Calculated properties

HgNO2 (P21/c) (at 1.5 GPa) was studied in HSE06+D3(BJ) (remark: doubtful: it relaxed to a cell whose proportions differ from the given one's by over 8%), where its volume equals 16.0 Å³ per atom. Within MACE-MPA-0 (machine-learned potential), scheelite strontium tungstate is found to have a volume of 15.4 Å³ per atom. tetragonal BaTiO3 (P4mm) (-1.6% biaxial strain in the (110) plane) was studied in rigid-ion Morse (force field) (remark: doubtful), where its volume equals 12.5 Å³ per atom. When unstrained BaTiO3 (P4mm) is measured, the volume is 12.85 Å³/atom (diffraction). CuAgCdGeS2Te2 (C2) was studied in PET-OMat-S (machine-learned potential), where its volume equals 26.3 Å³ per atom. AuAg4Sn (Pm) was studied in PET-OMat-S (machine-learned potential), where its volume equals 19.0 Å³ per atom. Within PET-OMat-S+D3(BJ) (machine-learned potential), MgZn5Se4Te2 (P31m) is found to have a volume of 25.0 Å³ per atom. Nb3Ir (Pm-3n) was studied in GGA-PBEsol, where its volume equals 16.7 Å³ per atom. In experiments on it, the volume is 16.89 Å³/atom (diffraction). Within GGA-PBEsol, magnetite (Fe3O4) (Fd-3m) (at 10 GPa) (remark: doubtful: the run may have ended in a false, metastable or unconverged electronic or spin state) is found to have a volume of 8.9 Å³ per atom. When Fe3O4 (Fd-3m) at ambient pressure is measured, the volume is 10.50 Å³/atom (diffraction). NbHgI4 (C2/m) was studied in LDA (remark: doubtful: it relaxed to a cell whose proportions differ from the given one's by over 8%), where its volume equals 31.8 Å³ per atom. Within rMS-RPBEl, SrLaGe4 (I-4m2) is found to have a volume of 25.0 Å³ per atom. carbon monoxide (CO) (Pnma) was studied in PBEsol+D3(BJ) (remark: doubtful: it relaxed to a cell whose proportions differ from the given one's by over 8%), where its volume equals 20.6 Å³ per atom. Mg2Cd2HgSe5 (Imm2) was studied in PBEsol+D3, where its volume equals 26.5 Å³ per atom. Nb2ZnCl6 (C2/m) was studied in rVV10, where its volume equals 21.1 Å³ per atom. Within BEEF-vdW, YO2 (C2/m) is found to have a volume of 13.3 Å³ per atom. Measurements on YO2 (P21/c) find a volume of 17.16 Å³/atom (diffraction). Within r2SCAN+rVV10, Hf2GaC (R-3m) is found to have a volume of 16.0 Å³ per atom. Within optB88-vdW+U, beta-zinc pyrophosphate is found to have a volume of 10.5 Å³ per atom. Experiment gives Zn2P2O7 (C2/c) a volume of 10.96 Å³/atom (diffraction). CaRh2GaSi (I4mm) (5 GPa) was studied in optB88-vdW, where its volume equals 17.1 Å³ per atom. Within GGA-PBEsol, YPdAuAg (F222) is found to have a volume of 18.2 Å³ per atom. Mg2NbPd3 (P4/mmm) (+2% equibiaxial strain in (100)) was studied in vdW-DF, where its volume equals 17.2 Å³ per atom. Lu6TeO12 (R-3) was studied in HSE, where its volume equals 12.9 Å³ per atom. TiRuPdPt (Pmmm) was studied in BEEF-vdW, where its volume equals 15.0 Å³ per atom. Fr2TlScCl6 (Fm-3m) was studied in PET-MAD-S 1.6+D3(BJ) (machine-learned potential), where its volume equals 33.2 Å³ per atom. Ta2NbC2 (C2/c) was studied in PET-OMat-S (machine-learned potential), where its volume equals 13.2 Å³ per atom. Y2SH4 (R-3m) was studied in GGA-PBEsol, where its volume equals 11.5 Å³ per atom. Within r²SCAN, MgGaAlSe2Te2 (C2) is found to have a volume of 29.1 Å³ per atom. Within r2SCAN+D3(BJ)-ATM, Cs2Rb2OIBr (I4mm) is found to have a volume of 40.4 Å³ per atom. MgZn2Se3 (P3m1) was studied in r²SCAN, where its volume equals 23.8 Å³ per atom. Within GGA-PBEsol, VSn (P6/mmm) is found to have a volume of 19.3 Å³ per atom. VRu3 (Pm-3m) was studied in TM, where its volume equals 13.5 Å³ per atom. Within GGA-PBEsol, In2AlGaS4 (P1) is found to have a volume of 23.1 Å³ per atom. Within r2SCAN+D3(BJ), Na2ThBr5Cl (Cm) is found to have a volume of 32.3 Å³ per atom. Within r²SCAN, Cs2Na2SIBr (I4mm) is found to have a volume of 40.1 Å³ per atom.